ZrHfS2Se2 (Cm) by r2SCAN+rVV10 → V/N 24 Å3/atom
Ga6P2AsSb3 (P3m1) by PBEsol+D3(BJ) → V/N 24 Å3/atom
Y4Au3Zn (P4/mmm), -2% biaxial strain in the (001) plane by r2SCAN+SOC → V/N 22 Å3/atom
Sr3BaO3 (Imm2) by DFT-PBEsol → V/N 27 Å3/atom
Pt4PdU (F-43m) by SevenNet-l3i5 (machine-learned potential) → V/N 18 Å3/atom
Al2CdMn (I4/mmm) by DFT-HSE06 (remark: not the ground state; doubtful) → V/N 18 Å3/atom
SnBr2 (Pnma), +3% uniaxial strain along [001] by r2SCAN+rVV10 → V/N 32 Å3/atom
Mn (P63/mmc), at 10 GPa by PET-OMAD-S (machine-learned potential) → V/N 10 Å3/atom; vs measured: Mn (I-43m) at ambient pressure: volume 12.20 Å³/atom (diffraction)
In2B3AsSb4 (R3m) by PET-OMat-S (machine-learned potential) → V/N 23 Å3/atom
O (C2/c) by r2SCAN+D3(BJ) (remark: doubtful: it relaxed to a cell whose proportions differ from the given one's by over 8%) → V/N 14 Å3/atom
Au7Ni2 (P-31m) by SevenNet-l3i5 (machine-learned potential) → V/N 17 Å3/atom
CuLi2Sr (Cmcm) by DFT-HSE06 → V/N 25 Å3/atom
PdSrP6 (C2/m) by DFT-r2SCAN → V/N 22 Å3/atom
Al2In3N4As (Imm2), -0.8% biaxial strain in the (001) plane by DFT-PBEsol → V/N 15 Å3/atom
LaK2SbTe3S (Pm) by DFT-r2SCAN → V/N 36 Å3/atom
MnLaSb2 (P4/nmm) by DFT-PBEsol → V/N 25 Å3/atom